Computed values

DFT-r2SCAN gives CuPtNi2Al2 [Amm2] an a-axis length of 3.608 Å, a lattice constant b of 3.735 Å, a lattice constant c of 11.10 Å, a D_calc of 9.547 g/cc, an average nearest-neighbor distance of 2.526 Å and a distance from copper to the closest atom in its first coordination shell of 2.541 Å.

PBEsol+SOC gives CrIr7 [Fm-3m] (-1.5% biaxial strain in the (111) plane) a net magnetic moment μ of 0.14 Bohr magnetons per atom.

vdW-DF3-opt2 predicts that Ba2ZnSeO6 [Fm-3m] has a Voigt–Reuss–Hill shear modulus of 55.49 GPa, a VRH-averaged elastic modulus E of 145.0 GPa, a stiffness matrix element C11 of 157.8 GPa, a stiffness matrix element C12 of 108.3 GPa, a stiffness matrix element C44 of 94.44 GPa and a Poisson's ratio νH in the Hill approximation of 0.306.

EAM (force field) gives monoclinic PdAg [P21/m, monoclinic] an atomic volume of 15.8 Å³/atom.

DFT (LDA) gives triclinic C16H16N2Te4 [P-1, triclinic] a theoretical direct band gap of 0.481 eV.

DFT-PBEsol predicts that orthorhombic Li2SiS3 [Cmc21, orthorhombic] has an atomic volume of 19.2 Å³/atom.

DFT (LDA) predicts that orthorhombic Co2Pt7 [Fmmm, orthorhombic] has an electronic density of states near the Fermi level (within about 0.2 eV) of 1.144 states/eV per atom, an electron spin polarization in an energy window around EF of -34.16 % and a max. atomic spin moment ms of 1.914 μB.

PET-OMat-S (machine-learned potential) predicts that rhombohedral NaBiS2 [R-3m, rhombohedral] has an atomic volume of 24.4 Å³/atom.

optPBE-vdW gives orthorhombic Cu2ZnGeSTe3 [Amm2, orthorhombic] (remark: doubtful: it includes the strain energy of another functional's geometry) a ΔEf of -0.21 eV/atom.

SG4 predicts that tetragonal Mo2C [I4/mcm, tetragonal] has an electronic density of states near the Fermi level (within about 0.2 eV) of 0.660 states/eV per atom.

r2SCAN+rVV10 predicts that V2Pd3Pt3 [Fmmm] has a ΔEf of -0.42 eV/atom.

SevenNet-l3i5+D3(BJ) (machine-learned potential) predicts that C26H12S8 [P-1] (at 1 GPa) has an atomic volume of 11.5 Å³/atom. In experiments on C26H12S8 (P-1) at ambient pressure, the volume is 12.85 Å³/atom (113 K, diffraction).

DFT-PBEsol predicts that hexagonal Sc3Ir2Hg3 [P-62m, hexagonal] has a stiffness matrix element C33 of 172.1 GPa, a stiffness matrix element C44 of 47.66 GPa, a Poisson's ratio νH in the Hill approximation of 0.328, a longitudinal wave velocity of the polycrystalline aggregate of 3.779 km/s, a transverse wave speed cT in a polycrystalline solid of 1.913 km/s and a θD from elastic constants of 239.8 K.

DFT (LDA) gives orthorhombic Mg2NiO3 [Immm, orthorhombic] a net magnetic moment μ of 0.00 Bohr magnetons per atom.

DFT-r2SCAN predicts that rhombohedral Ti2Ag5 [R-3m, rhombohedral] (at 6 GPa) has an electronic density of states near the Fermi level (within about 0.2 eV) of 0.531 states/eV per atom.

PET-MAD-S 1.6 (machine-learned potential) predicts that Y2SeO6 [I-42m] (-2% biaxial strain in the (110) plane) has an energy difference ΔE with respect to the unstrained lattice of 8.931 meV/atom and a ⟨σ∥⟩ (tension positive) of -5.446 GPa.